According to r²SCAN+SOC, Pt8Li in I4/mmm has a density of states within about 0.2 eV of the Fermi energy of 0.944 states/eV per atom.
At the SevenNet-l3i5 (machine-learned potential) level, CuMoSe4 in P-1 (P-1 site ordering, fraction of unlike pairs = 67%) shows an E_form of -0.20 eV/atom.
At the OFR2 level, Sc3Au2In in P4/mmm shows a density of states within about 0.2 eV of the Fermi energy of 0.694 states/eV per atom.
At the DFT-r2SCAN level, ordered Hg0.2Cd0.8S in I-4 shows an E_form of -0.67 eV/atom.
At the DFT-HSE06 level, InBSbAs in Pmm2 shows a density of states within about 0.4 eV of the Fermi energy of 0.096 states/eV per atom.
At the r²SCAN+rVV10 level, ordered Zr0.5Ti0.5Se1.5Te0.5 in Cm (external pressure of 3 GPa) shows a longest center-to-vertex distance in the Se coordination polyhedron of 2.659 Å and a dilatation ΔV/V of -7.422 %.
At the PET-MAD-S 1.6 (machine-learned potential) level, niobium monosulfide in I4_1md shows a bulk modulus of 174 GPa.
According to DFT-r2SCAN, AlSbSSe3 in P1 (remark: doubtful) has a hole effective mass (harmonic mean over directions) of 1.285 m₀.
At the PET-MAD-S 1.6 (machine-learned potential) level, ZrSiC2 in P-4m2 shows a bulk modulus of 170 GPa.
At the DFT-HSE06 level, scheelite yttrium niobate shows an E_form of -3.37 eV/atom.
According to DFT-PBEsol, In2GaAs3 in P-4m2 has an E_form of -0.22 eV/atom.
At the OFR2 level, WPt5 in P4/mmm (external pressure of 8 GPa) shows a volume of 14.8 Å³/atom.
According to DFT-PBEsol, As3AuO6 in C2/m (external pressure of 2 GPa) has a median optical transition energy E_med of 5.938 eV.
At the r²SCAN+SOC level, Ag7Pb3 in C2/m (at 10 GPa) shows a calculated band gap E_g of 0.00 eV.
According to DFT-r2SCAN, Y4Au4SiGe3 in Cm (+1.2% biaxial strain in the (010) plane) has a volume of 21.1 Å³/atom.
According to PET-MAD-S 1.6 (machine-learned potential), KHSe in P2_1/m (remark: doubtful: it relaxed to a cell whose proportions differ from the given one's by over 8%) has a bulk modulus of 14 GPa.
At the DFT-HSE06 level, ordered In0.75Ga0.25Sb in I-42m (under uniaxial strain of -2% in the [110] direction) shows a calculated band gap E_g of 0.27 eV.
At the DFT-HSE06 level, ordered Hf0.5Zr0.5SnAs in P4mm shows a calculated band gap E_g of 0.00 eV.
At the DFT-PBEsol level, ScPdSn in P-62m (+2% uniaxial strain along [0001], other dimensions held) shows a density of states within about 0.2 eV of the Fermi energy of 0.348 states/eV per atom, an energy relative to the unstrained structure of 2.729 meV atom⁻¹ and a σ (uniaxial, tension positive) of 2.476 GPa.
According to DFT-HSE06, Cs2PdF6 in Fm-3m (in the unit cell of Fr2PdF6) has a calculated direct gap E_g,dir of 4.771 eV, a Hill shear modulus of 5.38 GPa, a Young's modulus E in the Hill approximation of 13.82 GPa, an elastic stiffness c11 of 18.96 GPa, an elastic stiffness c12 of 6.63 GPa and an elastic stiffness c44 of 4.91 GPa.
At the DFT-PBEsol level, Al4NSb3 in Amm2 (at 4 GPa) shows a density of states within about 0.2 eV of the Fermi energy of 0.273 states/eV per atom.
According to DFT-HSE06, Ba3IrO6 in C2/m (biaxially strained by -1.2% in the (010) plane) has a magnetic moment per atom of 0.30 μB/atom.
According to DFT-PBEsol, Co5In2Ni in R3m (remark: doubtful: the average over energy may be far from the value at the Fermi level itself, and can even change the other way) has a density of states within about 0.2 eV of the Fermi energy of 1.078 states/eV per atom.
According to DFT (LDA), orthorhombic germanium monosulfide (sheared by +3.6% between the [010] and [001] axes) has a median optical transition energy E_med of 3.803 eV and a hole effective mass (harmonic mean over directions) of 1.119 m₀. Experiment gives unstrained GeS (orthorhombic layered, Pnma) a hole mass of 2.44 m_e (along c, 77 K, ARPES).